Calculated properties

| Compound | Space group | Case | Functional | Cell volume per atom [Å³ per atom] | lab value |
|---|---|---|---|---|---|
| MgSiAs2O8 | Amm2 | -1% [010] uniaxial strain | r2SCAN meta-GGA | 11 | - |
| ZrTa2TiSi4 | Pmmm | at 4.5 GPa | DFT (PBEsol) | 15 | - |
| MgScAlO4 | R3m | -0.8% [11-20] uniaxial strain | SevenNet-l3i5 (machine-learned potential) | 11 | - |
| TaN | P63/mmc | - | DFT (PBEsol) | 11 | volume 9.89 Å³/atom (diffraction) |
| ScTaO4 | P-4m2 | at 4 gigapascals | PET-OMat-S (machine-learned potential) | 11 | - |
| Mo6Cu7 | R-3m | (0001) plane strained biaxially by +1% | DFT (PBEsol) | 13 | - |
| Cs2NaFeF6 | Fm-3m | - | optB88-vdW | 17 | volume 16.68 Å³/atom (diffraction) |
| HfTa | Cmmm | - | DFT (PBEsol) | 19 | - |
| rock-salt BaTe | Fm-3m | - | DFT (PBEsol) | 42 | volume 42.62 Å³/atom (diffraction) |
| xenotime-type ScPO4 | - | - | PET-OMAD-S (machine-learned potential) | 10 | volume 10.43 Å³/atom (diffraction) |
| PdAu2 | Cmcm | - | DFT (PBE) | 17 | - |
| InGa3N3As | Amm2 | - | MACE-MPA-0 (machine-learned potential) | 15 | - |
| Ta2VN3 | P-62m | - | DFT (PBE) | 11 | - |
| Sc3RuIr2P3 | Amm2 | (010) plane strained biaxially by +1% | PET-OMAD-S (machine-learned potential) | 15 | - |
| KAg3Se2 | C2/m | (010) plane strained biaxially by +1.5% | DFT (PBE) | 25 | unstrained KAg3Se2 (C2/m): volume 23.98 Å³/atom (diffraction) |
| Cd2SSe | P3m1 | (0001) plane strained biaxially by -2.4% | MACE-MPA-0 (machine-learned potential) | 27 | - |
| TaNb2CN2 | Imm2 | - | DFT (PBEsol) | 11 | - |
| Ti2TaNbN4 | R3m | (0001) plane strained biaxially by +0.8% | PET-OMAD-S (machine-learned potential) | 10 | - |
| Na2ZnVF7 | Imma | - | PBE+U | 14 | - |
| zinc-blende InAs | F-43m | - | r2SCAN+D4 | 28 | volume 27.79 Å³/atom (diffraction) |
| Na3SbAs2Cl2 | Fmm2 | at 4.5 gigapascals | DFT-LDA | 20 | - |
| Ni2InBi | Pmm2 | at 4 GPa | vdW-DF | 19 | - |
| WMoO6 | P4/mmm | at 2.5 GPa | DFT-LDA | 13 | - |
| Sr2RhO2S2 | Imm2 | (001) plane strained biaxially by +2% | DFT (PBE) | 19 | - |